Simulation summary

rhombohedral Hf2BiNaO6 in R3, #146, [11-20] axis strained uniaxially by +3% by PBEsol (remark: without LO-TO splitting) => highest zone-center phonon 775 cm⁻¹
Fr2WOCl5 in I4mm, +3% biaxial strain in the (001) plane, other dimensions held by r²SCAN (remark: without LO-TO splitting) => highest zone-center phonon 975 cm⁻¹
BP in P42/mnm by HSE06 (remark: without LO-TO splitting) => highest zone-center phonon 888 cm⁻¹; vs experiment: BP (zinc blende, F-43m): highest zone-centre phonon = 794 cm⁻¹ (300 K, Raman scattering)
triclinic Zn2Cd4Se2Te3S in P1, #1, under biaxial strain of +2% in the (100) plane by r²SCAN (remark: without LO-TO splitting) => highest zone-center phonon 265 cm⁻¹